Calculated properties

With Hartree-Fock+SOC, we obtain for BaCa₂O₃ (Immm) a Debye temperature from elastic constants of 461.1 K.
With SevenNet-0 (machine-learned potential), we obtain for Ba₆BiSb₂Br₃ (C2/m) a mean atomic volume of 42.0 Å³/atom.
Calculations on Sn₂Te₂SeS (Pm) with DFT (PBEsol) yield a bulk modulus B of 20 GPa.
Calculations on InScO₃ (Imma) with DFT (r2SCAN) yield a calculated band-gap energy of 1.96 eV.
Calculations on SrAgAl₆ (P4/mmm) with DFT (PBEsol) yield an electrical resistivity at 300 K of 17.0 μΩ-cm.
Calculations on TiSi₃C₄ (P3m1) with GAM yield a lowest Γ-point phonon frequency excluding acoustic modes (imaginary reported as negative) of 126.0 1/cm, an average ε∞ of 9.392 and a directionally averaged long-wavelength refractive index of 3.065.
Calculations on MgHfN₂ (I4₁/amd) with DFT (r2SCAN) yield a formation energy from the elements of -1.68 eV/atom.
Calculations on RbIn₂TlSe₄ (P6̄m2) (+1% (101̄0) biaxial strain) with SevenNet-0 (machine-learned potential) yield a mean atomic volume of 29.5 Å³/atom.
With r2SCAN+rVV10, we obtain for Zr2HgI2Br2 (C2/m) an effective mass of electrons of 0.94 m_0.
Calculations on CsKSb₂SSe₃ (P1) with DFT (LDA) (remark: doubtful: it includes the strain energy of another functional's geometry) yield a formation energy from the elements of -0.65 eV/atom.
Calculations on Ga2Al2AsSb3 (Cm) with PET-OMat-S (machine-learned potential) yield a formation energy from the elements of -0.19 eV/atom.
Calculations on HfSe₂ (P6₃mc) with DFT (LDA) yield a mean atomic volume of 23.8 Å³/atom.
With DFT (r2SCAN), we obtain for Ga5As4Sb (R3m) (at 1.5 GPa) a relative change in volume ΔV/V0 of -2.113 %.
Calculations on Tl₄GeSb₂Te (I4̄2m) with PET-MAD-S 1.6 (machine-learned potential) (remark: metallic, and in good metals electrons carry most of the heat; the lattice part leaves out scattering by electrons, so may be too high) yield a lowest Γ-point phonon frequency excluding acoustic modes (imaginary reported as negative) of 20.27 1/cm, a mean phonon thermal conductivity κph at a temperature of 300 K of 1.382 W/(m K), a lattice thermal conductivity κ⊥ (normal to c) at 300 K of 1.442 W/(m K), a c-axis lattice thermal conductivity at 300 K of 1.262 W/(m K) and an average lattice thermal conductivity of the isotopically pure crystal at 300 K of 1.383 W/(m K).
Calculations on AgCuTl₂S₄ (I4̄2m) (+3.6% (001) biaxial strain) with PET-MAD-S 1.6 (machine-learned potential) yield a lowest Γ-point phonon frequency excluding acoustic modes (imaginary reported as negative) of 47.57 1/cm.
With DFT (PBEsol), we obtain for WPd₆Zn (P4/mmm) a lowest Γ-point phonon frequency excluding acoustic modes (imaginary reported as negative) of 106.8 1/cm, a phonon-induced electrical resistivity parallel to the basal plane at 300 K of 36.50 μΩ-cm, a c-axis ρe-ph at 300 K of 64.42 μΩ-cm, a λ of 0.196 and an electronic mean free path ℓ at 300 K of 9.440 nm.
Calculations on CdLa₃O (Pm3̄m) (-1% axial strain in the [110] direction) with DFT (PBEsol) yield a mean atomic volume of 25.0 Å³/atom.
With DFT (r2SCAN), we obtain for SrHfO₃ (Cmcm) ((010) biaxial strain, ε∥ = +3%, ε⊥ = 0) a static dielectric constant κ of 78.3. In the lab, unstrained SrHfO3 (Pnma) shows a static permittivity of 28 (single crystal).
Calculations on WTi₃CN (Amm2) with DFT (r2SCAN) yield a crystallographic density Dx of 7.824 g/cc, an average nearest-neighbour interatomic distance of 2.051 Å, a unit-cell edge length a of 3.063 Å, a lattice parameter b of 7.032 Å, a lattice parameter c of 6.965 Å and a mean W-site bond distance (CN = 3) of 2.109 Å.
With PBEsol+D3, we obtain for Cd₃Hg₂Te₅ (R3m) a calculated lowest direct bandgap of 0.171 eV.
With r2SCAN+D3(BJ), we obtain for 2H-TaS₂ (uniaxial strain ∥ [11̄00]: +3%, transverse dimensions constant) (remark: without LO-TO splitting) an ω_max(Γ) of 402 1/cm. In experiments on unstrained TaS2 (2H, P63/mmc), the highest zone-centre phonon is 400 cm⁻¹ (Raman spectroscopy).
Calculations on CaCu₂Si₂N (I4/mmm) with hybrid DFT (HSE06) (remark: without LO-TO splitting) yield an ω_max(Γ) of 1007 1/cm.
Calculations on InPS2Se2 (C2) with DFT (r2SCAN) yield a static dielectric constant κ of 9.0.
With PET-OMAD-S (machine-learned potential), we obtain for C11b Ti₂Pd a formation energy from the elements of -0.47 eV/atom.